Calculated properties

KAgH2O2 (space group #28) by SevenNet-0 (machine-learned potential) → volume per atom 13.7 Å3/atom
CsRbSCl6 (space group #119) by PBEsol → volume per atom 27.9 Å3/atom
Ca2LaCP (space group #99) by PBEsol → volume per atom 24.5 Å3/atom
zinc blende GaN (space group #216), P = 4 GPa by Tersoff (force field) → volume per atom 11.2 Å3/atom [experiment: GaN (P63mc) at ambient pressure: volume = 11.52 Å³/atom (diffraction)]